At the r²SCAN+U+rVV10 level, Na2PbVBr6 (R3) shows an average volume per atom of 29.2 Å^3/atom. At the DFT-r2SCAN level, OsSr₂LiN₄ (No. 11) shows an average volume per atom of 14.8 Å^3/atom. At the r²SCAN+U level, PdCuCsF₅ (No. 74) shows an average volume per atom of 16.6 Å^3/atom. At the r²SCAN+U level, barbosalite (Fe₃P₂O₁₀H₂) shows an average volume per atom of 10.5 Å^3/atom. Experimentally, Fe3P2O10H2 (P21/c) has a volume of 10.50 Å³/atom (110 K, diffraction). At the r²SCAN+rVV10 level, Sr4Sb2S (Cmce) shows an average volume per atom of 36.4 Å^3/atom. At the DFT-r2SCAN level, Mg₅Y (No. 123) shows an average volume per atom of 24.2 Å^3/atom. According to DFT-r2SCAN, ReRaO₄ (No. 88) has an average volume per atom of 18.1 Å^3/atom. At the r²SCAN+U+rVV10 level, NiK₂Br₅ (No. 123) shows an average volume per atom of 30.9 Å^3/atom.